Computed values

r²SCAN+D3 gives orthorhombic CsPbBr3 [Pnma] an a-axis lattice constant of 8.429 angstrom, a lattice constant b of 11.745 angstrom and a c of 8.004 angstrom. When it is measured, a = 8.206, b = 8.258, c = 11.757 Å (orthorhombic perovskite, 300 K, Pbnm setting, powder XRD, on the paper's own axes). BLYP predicts that ScCl3 [R-3] (remark: it relaxed far from the starting structure) has a computed band gap E_g of 3.81 eV. LAK predicts that rock salt CsH has a bulk modulus B of 11 GPa. As measured, it has a bulk modulus of 8 GPa (NaCl structure). OFR2 predicts that galena (PbS) (remark: without LO-TO splitting) has a highest-frequency Γ mode without LO–TO splitting of 66 cm^-1. As measured, PbS (Fm-3m) has a highest zone-centre phonon of 65.04 cm⁻¹ (300 K, zone-centre TO phonon). BEEF-vdW predicts that orthorhombic SbSeI [Pnma, no. 62] has a computed E_g^dir of 1.49 eV. vdW-DF-cx predicts that monoclinic CdSiO3 has a computed band gap E_g of 2.69 eV. Experimentally, CdSiO3 (P21/c) has a band gap of 5.1 eV (powder, 10 K, synchrotron UV-VUV luminescence excitation edge). RPBE gives C40 VSi2 a formation enthalpy of -0.45 eV atom⁻¹. Experimentally, VSi2 (P6422) has a formation enthalpy of -30 kcal/mol (298 K). r²SCAN+D3 gives tetragonal Li2B4O7 [I4_1cd, no. 110] (remark: of the electrons alone, at long wavelengths) an index of refraction (n) of 1.60 and a Δn of 0.0541. In experiments on it, the refractive index is 1.5968 (at 1100 nm, in the basal plane, 293 K) and the size of the birefringence is 0.055 (at 1014 nm). OFR2 gives chalcopyrite AgGaSe2 [I-42d] a formation enthalpy of -0.46 eV atom⁻¹. In the lab, it shows a formation enthalpy of -239.4 kJ/mol (298 K, EMF). MS2 gives strontianite (SrCO3) a single-crystal elastic constant C33 of 110 GPa, a single-crystal elastic constant C44 of 37.9 GPa and a single-crystal elastic constant C66 of 27.1 GPa. optB88-vdW gives double perovskite AgTlCs2Br6 a formation enthalpy of -1.10 eV atom⁻¹. revTPSS gives cubic intermetallic MnGa4 [Im-3m, no. 229] a Mn spin magnetic moment m_s of 1.23 μB. Measurements on it find an ordered moment of 0.8 μB (for Mn, at 1.5 K, by neutron powder diffraction, on a polycrystal). r²SCAN+D3 predicts that orthorhombic CsGdZnTe3 (cesium gadolinium zinc telluride) [Cmcm, no. 63] has a formation enthalpy of -1.29 eV atom⁻¹. revTPSS gives tetragonal TlGaTe2 (thallium gallium telluride) [I4/mcm, no. 140] a formation enthalpy of -0.37 eV atom⁻¹. r²SCAN predicts that CsCl-type CsI [Pm-3m, no. 221] (using r2SCAN+D4 cell and atomic positions) has a clamped-ion dielectric permittivity ε(∞) of 3.13. When it is measured, the electronic permittivity is 3.03 (CsCl type). GGA-PBE predicts that pyrite-type OsSe2 has an a-axis lattice constant of 6.009 angstrom. In the lab, it shows a = 5.93 Å (C2 (pyrite type)).